First-principles data

## α-cristobalite germanium(IV) oxide
r2SCAN50+SOC results
volume: 15.0 Å^3/atom
experiment: GeO2 (P42/mnm): volume = 9.26 Å³/atom (diffraction)

## HgIn<sub>4</sub>As<sub>4</sub>Se (No. 160)
PET-OMat-S (machine-learned potential) results
volume: 29.9 Å^3/atom

## SrAgZnGa (Cm)
HSE06 results
volume: 24.5 Å^3/atom

## BaFeTeO<sub>6</sub> (No. 149)
PBEsol+U results
volume: 14.8 Å^3/atom

## Sc<sub>2</sub>NbSiO<sub>7</sub> (No. 8)
HSE06 results
volume: 12.7 Å^3/atom

## HfPt<sub>2</sub> (No. 139)
HSE06 results
volume: 17.2 Å^3/atom

## TiPtZn (No. 164)
PBEsol results
volume: 15.0 Å^3/atom

## Cu<sub>2</sub>HgPbTe<sub>4</sub> (No. 121)
BEEF-vdW results
volume: 33.2 Å^3/atom

## Zn<sub>5</sub>Sn<sub>3</sub>Se<sub>8</sub> (No. 166)
r²SCAN results
volume: 21.8 Å^3/atom

## α-copper indium selenide
HSE06 results
volume: 24.9 Å^3/atom
experiment: volume = 24.30 Å³/atom (293 K, diffraction)

## lead monotelluride (PbTe) (No. 194)
PET-OMAD-S (machine-learned potential) results
volume: 34.0 Å^3/atom
experiment: PbTe (Fm-3m): volume = 33.60 Å³/atom (diffraction)

## BaMg<sub>4</sub>Pb<sub>2</sub>Si (No. 123)
PET-MAD-S 1.6 (machine-learned potential) results
volume: 27.2 Å^3/atom

## Ca<sub>2</sub>SrZr<sub>2</sub>O<sub>7</sub> (No. 139)
BEEF-vdW results
volume: 14.8 Å^3/atom

## ordered Sn<sub>0.5</sub>Ge<sub>0.5</sub> (No. 164), external pressure of 4 GPa
MACE-MPA-0 (machine-learned potential) results
volume: 27.6 Å^3/atom

## ordered Sn<sub>0.6</sub>Si<sub>0.1</sub>Ge<sub>0.3</sub> (No. 160)
PET-OMAD-S (machine-learned potential) results
volume: 29.4 Å^3/atom

## Ga<sub>2</sub>SnTe (No. 122)
GAM results
volume: 33.7 Å^3/atom

## TiCrNiAl (F-43m), -2.4% uniaxial strain along [001]
r²SCAN results
volume: 13.9 Å^3/atom

## L11 PtPd
SOGGA results
volume: 14.5 Å^3/atom

## Ag<sub>2</sub>AlBSe<sub>4</sub> (No. 82)
r²SCAN results
volume: 21.8 Å^3/atom

## CaNiSi (P4/nmm)
r²SCAN results
volume: 18.4 Å^3/atom

## NiAuSn<sub>4</sub> (No. 123)
SCAN results
volume: 22.1 Å^3/atom

## rock-salt CaO (Fm-3m)
r²SCAN results
volume: 13.9 Å^3/atom
experiment: volume = 13.92 Å³/atom (300 K, diffraction)

## K2ZnCl4 (I4/mmm)
PBEsol results
volume: 26.1 Å^3/atom
experiment: K2ZnCl4 (Pna21): volume = 28.60 Å³/atom (diffraction)

## In<sub>2</sub>Bi<sub>2</sub>Se<sub>5</sub> (No. 164)
r2SCAN+D3(BJ) results
volume: 27.1 Å^3/atom

## BaCaIrAgN (No. 74)
PET-OMat-S (machine-learned potential) results
volume: 23.1 Å^3/atom

## MnNi<sub>4</sub>Ga<sub>3</sub> (No. 166)
PET-OMat-S (machine-learned potential) results
volume: 12.3 Å^3/atom

## caesium lead triiodide (CsPbI<sub>3</sub>) (No. 140)
HSE06 results
volume: 49.8 Å^3/atom
experiment: CsPbI3 (Pnma): volume = 44.51 Å³/atom (295 K, diffraction)

## Hg2SeS (P1)
rVV10 results
volume: 26.4 Å^3/atom

## Zr3GeO8 (I-42m), +1% biaxial strain in the (110) plane
rigid-ion Morse (force field) results
volume: 11.2 Å^3/atom
experiment: unstrained Zr3GeO8 (I-42m): volume = 10.91 Å³/atom (diffraction)

## YAgTe<sub>2</sub> (No. 25)
optB88-vdW results
volume: 28.8 Å^3/atom

## Mg4TaNbN6 (Cm), at 10 GPa
SCAN+rVV10 results
volume: 11.4 Å^3/atom

## CaLiIn5 (P4/mmm)
PET-MAD-S 1.6 (machine-learned potential) results
volume: 24.5 Å^3/atom